Computed values

| Compound | Symmetry | System | Functional | Remark | Result | experimental value |
|---|---|---|---|---|---|---|
| InGaN2 | Cm | (010) surface, 5.0 Å film | r²SCAN+D3(BJ)-ATM | - | IP 5.52 eV | - |
| ZrNF (1 1 0) surface | F-43m | 9.1 Å slab | HSE06 hybrid DFT | - | IP 5.54 eV | - |
| AgTa₂Sb₃ | P-4m2 | neutral v_{Ag}, 24-atom cell, μ_i = μ_i(pure element) | r2SCAN meta-GGA | - | formation enthalpy 0.27 eV | - |
| Al₅PAs₃Sb | Imm2 | - | DFT (PBE) | - | a-axis length 4.093 Å; lattice constant b 4.094 Å; c 28.89 Å; ρ 3.516 g/cm^3; average nearest-neighbor distance 2.486 Å; min. internuclear distance 2.430 Å | - |
| CoNiGeSi | Pmm2 | - | PET-OMat-S (machine-learned potential) | doubtful: it relaxed to a cell whose proportions differ from the given one's by over 8% | lowest Γ-point phonon frequency excluding acoustic modes (imaginary reported as negative) 142.4 1/cm | - |
| h-GaTe | - | - | PBE+D3(BJ) | - | cell volume per atom 30.0 Å³/atom | GaTe (C2/m): volume = 29.94 Å³/atom (diffraction) |
| AuCuSn₂ | P312 | Ag_{Cu} (site 1 of 3), 11.1% Ag doping | DFT-LDA | - | D(E) averaged from about 0.4 eV below to about 0.4 eV above E_F 0.358 states/eV per atom | - |
| Ge₃Si | P3m1 | P_{Si} (site 2 of 2), sublattice concentration 1/8 | DFT (PBE) | doubtful: it includes the strain energy of another functional's geometry | ΔE_sub 0.28 eV | - |